Compound; Space group; System; Method; Remark; Result; experiment
NbAgIn2; P4/mmm, tetragonal; neutral native Nb interstitial (Nb_i), 32-site supercell; r2SCAN; -; average DOS within approximately ±0.4 eV of the Fermi level 0.417 states/eV per atom; -
Ti2VSi2Ge(010) surface; Cmmm, orthorhombic; 8.6 Å thin film; r2SCAN+rVV10; -; average DOS within approximately ±0.2 eV of the Fermi level 0.636 states/eV per atom; -
MnRh2Sb(100) surface; I4/mmm, tetragonal; 6.1 Å thin film; PBEsol; -; "average DOS within approximately ±0.2 eV of the Fermi level 0.656 states/eV per atom; electron spin polarization in an energy window around E_F 18.35 %; largest local magnetic moment (spin contribution) 4.105 Bohr magnetons"; -
MoVSeTe3; C2/m, monoclinic; two-dimensional structure, 2-layer stack; LDA; -; average DOS within approximately ±0.2 eV of the Fermi level 0.713 states/eV per atom; -
Ba3WO6; P2_1/c, monoclinic; N substitutional on O (NO) (site 1 of 3), x_N = 8.33%; HSE06; -; "cell length a 6.129 Å; b lattice parameter 6.268 Å; c 10.67 Å; mean nearest-neighbor distance d_NN of the dopant site 1.976 Å; volumetric strain based on volume per atom 1.196 %"; -
Nb5GaSn2; C2/c; neutral Nb vacancy (15-fold site), 32-atom cell; PBEsol; -; average DOS within approximately ±0.4 eV of the Fermi level 0.647 states/eV per atom; -
NiBi2; Pa-3; As substituting for Bi, 1 in 16; HSE06; -; average DOS within approximately ±0.4 eV of the Fermi level 0.375 states/eV per atom; -
ordered ZrRhIn0.25Ga0.75; Imm2, orthorhombic; -; LDA; -; average DOS within approximately ±0.4 eV of the Fermi level 0.745 states/eV per atom; -
Cs3AgAuI; C2/c, monoclinic; -; r2SCAN; -; volume 54.3 Å3/atom; -
Zr2WTi2C5; R3m, rhombohedral; neutral W vacancy (VW), 40-atom simulation cell, with respect to the elemental phases; PBEsol; -; E_f 4.84 eV; -
ordered Cs0.75Rb0.25CO; Amm2, orthorhombic; -; HSE06; doubtful: the cell and its end members may not have kept one structure; formation energy referenced to the I4/mmm phases of CsCO and RbCO 4.995 meV atom⁻¹; -
ScTaO4; P2/m; sheet, 1 layer; PBEsol; -; ionization energy 8.18 eV; -
InGaAl4As6; P3m1; neutral Ga vacancy, 48-atom cell, from the pure elements; PBEsol; doubtful; E_f 3.33 eV; -
TaV3Ga2C2; P3m1; (11-20) surface, 4.4 Å film; r2SCAN+D3(BJ)-ATM; doubtful: it includes the strain energy of another functional's geometry; surface energy 2.82 J/m^2; -
CdSn3Se4; P4/mmm; Bi substituting for Sn (site 2 of 2), 1 in 12; PBEsol; -; substitutional energy 0.44 eV; -
Ni4Cu3Al7; Amm2, orthorhombic; Ge substitutional on Al (GeAl) (site 2 of 7), x_Ge = 7.14%; r2SCAN+rVV10; -; average DOS within approximately ±0.4 eV of the Fermi level 0.273 states/eV per atom; -
Cr2InCl6(11-20) surface; P-31m, trigonal; 9.3 Å thin film; LDA; doubtful: it includes the strain energy of another functional's geometry; surface energy 0.31 J/m^2; -
Pb2SeTe; Pmmn; I substituting for Te, 1 in 8; r2SCAN; -; "calculated largest gap near E_F 0.413 eV; calculated energy gap between occupied and unoccupied states 0.000 eV"; undoped PbSe0.5Te0.5 (alloy, Fm-3m): band gap = 0.3 eV (300 K, optical gap)
FeSb2O6; P42/mnm; (100) surface, 9.4 Å film; r2SCAN; doubtful; electron spin polarization in an energy window around E_F -54.37 %; -
PtNi2Cu4; R3m, rhombohedral; Co substitutional on Cu (CoCu) (next to 6 Cu, 3 Ni and 3 Pt), x_Co = 25%; PBEsol; doubtful; "electron spin polarization in an energy window around E_F -41.76 %; net spin magnetic moment per cell 2.571 Bohr magnetons"; -
Ti9Zn3CN2; P-3m1, trigonal; -; HISS; -; calculated energy gap 0.00 eV; -
Y6SbTe3S2; C2/m, monoclinic; -; HSE06; -; average DOS within approximately ±0.4 eV of the Fermi level 0.350 states/eV per atom; -
MgAg2Ga5; Pbam, orthorhombic; neutral Ag vacancy (VAg), 32-atom simulation cell, with respect to the elemental phases; mBEEF; doubtful: it includes the strain energy of another functional's geometry; E_f 0.01 eV; -
BiGaO3(001) surface; P2_1/c, monoclinic; 7.5 Å thin film; HISS+SOC; -; calculated energy gap 4.53 eV; -
ordered Mg0.4Cd0.6S; I-4m2, tetragonal; -; WC; -; volume 24.2 Å3/atom; -
Sr2HgPd4Sb3; P-4m2, tetragonal; -; r2SCAN; -; volume 23.3 Å3/atom; -
NiSi2P3; Imm2; (100) surface, 7.0 Å film; PBEsol; -; calculated energy gap 0.00 eV; -
Pb7SSe5Te; Cm, monoclinic; neutral Se vacancy (VSe) (site 2 of 5), 42-atom simulation cell, with respect to the elemental phases; PET-OMat-S (machine-learned potential); -; E_f 2.03 eV; -
ordered Co2HfSi1.5Ge0.5; Amm2, orthorhombic; -; PBEsol; doubtful: it relaxed to a cell whose proportions differ from the given one's by over 8%; volume 13.2 Å3/atom; -
Sc2HfIr3; P4/mmm; (110) surface, 6.6 Å film; vdW-DF3-opt2; doubtful: it includes the strain energy of another functional's geometry; surface energy 2.10 J/m^2; -
SrMg2CrN4; Pmn21; S substituting for N (site 1 of 3), 1 in 16; r2SCAN; -; substitutional energy -0.61 eV; -
Cs2SnHgBr6; Fm-3m, cubic; neutral Sn vacancy (VSn), 40-site supercell; HSE06+SOC; doubtful; net spin magnetic moment per cell 1.987 Bohr magnetons; -